Ag(C4H6N2S)(NO3) (P-1): theory against experiment

### Volume
| source | value | notes |
|---|---|---|
| expt. | 11.33 Å³/atom | 296 K, diffraction |
| r2SCAN+rVV10 | 10.42 Å³/atom | calculated |